1. Pb3ZrHf2O9 (space group Cm): PBE theoretical band gap 3.07 eV
2. Ga4Al4N7As (space group Pm), at 1.5 GPa: PBE theoretical band gap 0.00 eV
3. WS2 (space group P63/mmc), -1.5% biaxial strain in the (0001) plane: GW (G0W0@PBE) theoretical band gap 1.38 eV; vs observed: unstrained WS2 (P63/mmc): band gap = 1.49 eV (scanning tunnelling spectroscopy)
4. Ni7Sn4 (space group P-6m2): r²SCAN theoretical band gap 0.00 eV